Simulation summary

Calculations on cubic elemental iron (space group Fm-3m, No. 225) (ferromagnetic configuration) with DFT (PBE) (remark: doubtful) yield a magnetic moment per atom of 1.09 μB per atom. Measurements on Fe (bcc, Im-3m) find a saturation moment per atom of 2.2 μB.
Calculations on Mg (space group Fm-3m) with optB88-vdW yield a volume of 22.8 Å3/atom. In the lab, Mg (P63/mmc) shows a volume of 23.24 Å³/atom (diffraction).
Calculations on wurtzite boron nitride (ε_biax = +2% in the (10-10) plane, all other strains zero) with DFT (PBE) (remark: without LO-TO splitting) yield an ω_max(Γ) of 1082 cm^-1. Measurements on unstrained BN (hexagonal, AA' stacking, P63/mmc) find a highest zone-centre phonon of 1367 cm⁻¹ (infrared spectroscopy).
Calculations on β-quartz GeO2 (space group P6222) with SevenNet-l3i5 (machine-learned potential) yield a volume of 16.8 Å3/atom. In experiments on GeO2 (P42/mnm), the volume is 9.22 Å³/atom (diffraction).
Calculations on rhombohedral SrMgS2 (space group R-3m, No. 166) with DFT (PBE) yield an ε_s of 14.7.
Calculations on Al5As2Sb3 (space group I-4m2) with PBE+D3(BJ) yield a compression modulus of 60 GPa.
With hybrid DFT (HSE06), we obtain for cubic MgHgIn4S8 (space group F-43m, No. 216) ((110) biaxial strain, ε = +4.5%) a calculated bandgap energy of 1.29 eV.
With DFT-LDA, we obtain for Ti2MoWCN (space group Imm2) (+1.5% biaxial strain in the (001) plane, other dimensions held) a density of states within about 0.2 eV of the Fermi energy of 0.849 states/eV per atom.
With DFT (PBE), we obtain for tetragonal NdCo4Si2 (space group P4_2/mnm, No. 136) a volume of 13.6 Å3/atom.
With PET-OMAD-S (machine-learned potential), we obtain for In5As2Sb3 (space group R3m) a compression modulus of 46 GPa.
Calculations on orthorhombic InNa3O2 (space group Pmmm, No. 47) with DFT (PBEsol) yield a density of states within about 0.2 eV of the Fermi energy of 0.229 states/eV per atom.
With DFT (PBE), we obtain for orthorhombic BeTiCTe (space group I2_12_12_1, No. 24) (remark: doubtful: it includes the strain energy of another functional's geometry) a formation enthalpy of 0.02 eV atom⁻¹.
With DFT (PBE), we obtain for orthorhombic Ta6V3Co3C2 (space group Imm2, No. 44) a volume of 13.6 Å3/atom.
Calculations on γ-trisilicon tetranitride (space group Fd-3m, No. 227) (under an applied pressure of 15 GPa) with DFT (r2SCAN) yield a volume of 7.9 Å3/atom. In experiments on Si3N4 (P63/m) at ambient pressure, the volume is 10.39 Å³/atom (150 K, diffraction).
With MACE-MPA-0 (machine-learned potential), we obtain for rhombohedral SrZnSeTe (space group R3m, No. 160) a volume of 27.9 Å3/atom.
Calculations on hexagonal Co2AuNiAs2 (space group P-62m, No. 189) with DFT (PBE) yield a mass density of 10.40 g/cc, an average nearest-neighbour interatomic distance of 2.403 Å, a unit cell dimension a of 6.697 Å, a c of 6.452 Å and a mean Au-site bond distance (CN = 4) of 2.552 Å.
Calculations on hexagonal hafnium(III) chloride (space group P6_3/mcm, No. 193) with DFT (PBE) (remark: doubtful: it includes the strain energy of another functional's geometry) yield a formation enthalpy of -1.75 eV atom⁻¹. Measurements on HfCl3 (phase not stated) find a formation enthalpy of -195 kcal/mol (298 K).
Calculations on trigonal TiSi5C6 (space group P3m1, No. 156) with HSE03 yield a calculated smallest direct gap of 2.101 eV.
Calculations on MgAgVO4 (space group Pnma) with PBE+U yield a largest local magnetic moment (spin contribution) of 0.000 Bohr magnetons.
With hybrid DFT (HSE06), we obtain for a sheet of SnZrSSe3 a calculated smallest direct gap of 1.232 eV.
Calculations on orthorhombic AlB3N4 (space group Imm2, No. 44) with PBE+D4 (remark: doubtful: it includes the strain energy of another functional's geometry) yield a formation enthalpy of -0.87 eV atom⁻¹.
Calculations on TaCr3Si4 (space group R3) (+2% uniaxial strain along [0001]) with revPBE yield a density of states within about 0.2 eV of the Fermi energy of 0.933 states/eV per atom, an energy difference ΔE with respect to the unstrained lattice of 4.388 meV per atom and a uniaxial stress (tension positive) of 5.132 GPa.
With DFT (r2SCAN), we obtain for orthorhombic TaWSi4 (space group Cmmm, No. 65) (at the lattice parameters of VWSi4) an average nearest-neighbour interatomic distance of 2.584 Å and a mean Ta-site bond distance (CN = 10) of 2.593 Å.
Calculations on rhombohedral Ge3Si (space group R3m, No. 160) with DFT (PBE) yield a lowest optical phonon frequency at Γ (imaginary shown as negative) of 69.04 cm^-1.
With DFT (PBE), we obtain for monoclinic Si2GeO6 (space group C2, No. 5) ((001) biaxial strain, ε = +0.75%) (remark: doubtful) a reciprocal of the direction-averaged inverse hole effective mass of 3.382 m0.
Calculations on trigonal TaNbN2 (space group P3m1, No. 156) with MACE-MPA-0 (machine-learned potential) yield a Hill shear modulus of 42.78 GPa, a modulus of elasticity (Hill average) of 120.8 GPa, an elastic stiffness c11 of 280.7 GPa, an elastic stiffness c12 of 198.7 GPa, an elastic stiffness c13 of 195.8 GPa and an elastic stiffness c33 of 301.8 GPa.
With MACE-MPA-0 (machine-learned potential), we obtain for Ba2ScTaO6 (space group Amm2) (remark: without LO-TO splitting) an ω_max(Γ) of 735 cm^-1.
Calculations on a sheet of MnI2 with WC yield an electron effective mass of 0.95 m0.
Calculations on trigonal Ti2V3MoN6 (space group P3m1, No. 156) (under an applied pressure of 15 GPa) with DFT (PBE) yield a volume strain ε_V of -4.383 %.
With PBE0@PBE, we obtain for orthorhombic Ge2SSe (space group Pmn2_1, No. 31) ((010) biaxial strain, ε = -1.6%) a calculated bandgap energy of 1.56 eV. In experiments on unstrained Ge2SSe (alloy, Pnma), the band gap is 1.38 eV (polarised absorption and photoreflectance).
With r²SCAN+D3(BJ)-ATM, we obtain for rhombohedral calcium dichloride (space group R-3m, No. 166) a reciprocal of the direction-averaged inverse hole effective mass of 1.256 m0.
With PET-OMat-S (machine-learned potential), we obtain for Sc3GaN4 (space group R-3m) (on the lattice of Sc3InN4) a compression modulus of 145 GPa.